First-principles data

According to PET-OMat-S (machine-learned potential), L12 MnPt3 (space group Pm-3m) (remark: without LO-TO splitting) has an ω_max(Γ) of 196 cm^-1.
At the rVV10 level, GeBi3SbTe7 (space group P3m1) (remark: without LO-TO splitting) shows an ω_max(Γ) of 151 cm^-1.
According to PET-OMAD-S (machine-learned potential), La2Hg (space group P63/mmc) (remark: doubtful: it relaxed to a cell whose proportions differ from the given one's by over 8%; without LO-TO splitting) has an ω_max(Γ) of 97 cm^-1.
At the CHGNet 0.3.0 (machine-learned potential) level, In6CrO12 (space group R-3) (remark: without LO-TO splitting) shows an ω_max(Γ) of 550 cm^-1.
According to DFT (PBEsol), rocksalt tin selenide (space group Fm-3m) (remark: without LO-TO splitting) has an ω_max(Γ) of 39 cm^-1.
At the DFT (PBE) level, Pb2ZrHfO6 (space group P4/mmm) (remark: without LO-TO splitting) shows an ω_max(Γ) of 731 cm^-1.
At the MACE-MPA-0 (machine-learned potential) level, In2GaSb3 (space group P-3m1) (remark: without LO-TO splitting) shows an ω_max(Γ) of 102 cm^-1.
According to SevenNet-0 (machine-learned potential), TiVGe2 (space group Pmm2) (remark: doubtful: it relaxed to a cell whose proportions differ from the given one's by over 8%; without LO-TO splitting) has an ω_max(Γ) of 285 cm^-1.
At the DFT-LDA level, ZnSnO2 (space group P4mm) (remark: without LO-TO splitting) shows an ω_max(Γ) of 548 cm^-1.
At the PET-OMat-S (machine-learned potential) level, Zr2SbSi3 (space group C2/m) (remark: without LO-TO splitting) shows an ω_max(Γ) of 378 cm^-1.
According to DFT (PBE), elpasolite dipotassium sodium hexafluoroaluminate ((111) in-plane biaxial strain of +1.5%) (remark: without LO-TO splitting) has an ω_max(Γ) of 542 cm^-1. Experiment gives unstrained K2NaAlF6 (Fm-3m) a highest zone-centre phonon of 590 cm⁻¹ (infrared band).
At the DFT (PBE) level, ScGaZnO4 (space group R3m) (using the InGaZnO4 cell parameters) (remark: without LO-TO splitting) shows an ω_max(Γ) of 592 cm^-1.
At the revPBE level, AgSn2 (space group Fm-3m) (on the lattice of IrSn2) (remark: without LO-TO splitting) shows an ω_max(Γ) of 162 cm^-1.
At the DFT (PBEsol) level, BaTiO3 (space group Amm2) (-2% biaxial strain in the (100) plane) (remark: without LO-TO splitting) shows an ω_max(Γ) of 503 cm^-1. When unstrained BaTiO3 (Amm2) is measured, the highest zone-centre phonon is 532 cm⁻¹ (Raman scattering).
At the PET-OMAD-S (machine-learned potential) level, hcp palladium (remark: without LO-TO splitting) shows an ω_max(Γ) of 225 cm^-1.
According to DFT (PBE), B2 YRh (space group Pm-3m) (remark: without LO-TO splitting) has an ω_max(Γ) of 136 cm^-1.
According to WC, zinc-blende SiGe (space group F-43m) (remark: without LO-TO splitting) has an ω_max(Γ) of 409 cm^-1. When Si0.5Ge0.5 (diamond-type random alloy, Fd-3m) is measured, the highest zone-centre phonon is 490 cm⁻¹ (film, 300 K, Raman scattering).
At the CHGNet 0.3.0 (machine-learned potential) level, 2H-LiNbS2 (remark: without LO-TO splitting) shows an ω_max(Γ) of 307 cm^-1.
According to DFT (PBE), GeSiO4 (space group Cmmm) (+2% uniaxial strain along [100]) (remark: without LO-TO splitting) has an ω_max(Γ) of 832 cm^-1.
At the DFT-LDA level, BaMg2Bi2 (space group P-3m1) (-1.2% axial strain in the [0001] direction) (remark: without LO-TO splitting) shows an ω_max(Γ) of 231 cm^-1.
According to DFT-LDA, CaPbZr2O6 (space group Pmm2) (remark: without LO-TO splitting) has an ω_max(Γ) of 774 cm^-1.
According to PBE+D3(BJ), AlSb (aluminum antimonide) (+1.6% axial strain in the [110] direction) (remark: without LO-TO splitting) has an ω_max(Γ) of 317 cm^-1. Experimentally, unstrained AlSb (F-43m) has a highest zone-centre phonon of 319 cm⁻¹ (infrared reststrahlen reflectivity).
At the PET-OMat-S (machine-learned potential) level, Al2SbAs (space group P3m1) (remark: without LO-TO splitting) shows an ω_max(Γ) of 343 cm^-1.
According to PET-OMat-S (machine-learned potential), IrPt2NiSi4 (space group Pm) (remark: without LO-TO splitting) has an ω_max(Γ) of 446 cm^-1.